Calculations on gaseous WOCl4(OMe2) (name: tetrachloro(dimethyl ether)oxotungsten) with binary-encounter-Bethe (BEB) theory on Hartree-Fock orbitals with an ωB97M-V threshold (remark: not checked against measurements; Hartree-Fock's electronic state may differ from DFT's) yield an electron-impact ionisation rate coefficient for Maxwellian electrons at kT = 2 eV of 2.6e-16 m³/s, an electron-impact ionisation rate coefficient for Maxwellian electrons at kT = 3 eV of 2.9e-15 m³/s, an electron-impact ionisation rate coefficient for Maxwellian electrons at kT = 5 eV of 2.3e-14 m³/s and an electron-impact ionisation rate coefficient for Maxwellian electrons at kT = 10 eV of 1.4e-13 m³/s.
With scalar-relativistic r2SCAN, we obtain for an isolated neutral Cl–Ca atom pair (for the lowest state found, signed by the polarity of the calcium end) a dipole moment function μ(R) at R = 0.45 Å of 5.09 D, a dipole moment function μ(R) at R = 0.5 Å of 4.00 D, a dipole moment function μ(R) at R = 0.6 Å of 1.94 D, a dipole moment function μ(R) at R = 0.7 Å of 1.18 D, a dipole moment function μ(R) at R = 0.8 Å of 0.97 D and a dipole moment function μ(R) at R = 0.9 Å of 0.98 D.
Calculations on Hf2In5 [P4/mbm, tetragonal] with r²SCAN yield a lattice parameter a of 10.319 Å and a c-axis lattice parameter of 3.056 Å. Experiment gives it a = 10.247, c = 3.057 Å (single crystal, single-crystal X-ray diffraction).
Calculations on a Cl atom (bonded to Si of the surface; Cl-surface Si 2.02 Å; one of 3 alike) of the adsorbed product of the step HfCl3* → HfCl2* + Cl* (earlier: HfCl4 dissociates at its bond to Cl) on pristine (0001) facet of β-phase Si3N4 (coverage = 0.67/nm2) with PBEsol ΔSCF on r2SCAN+rVV10 geometries (remark: its lab check passed, but had no case like this; the surface is metastable, as it has a lower form; the product may have lower forms) yield an E_B(Cl 2p3/2) (adsorbate-free surface E_vac = 0, calibrated to one experimental line) of 204.58 eV.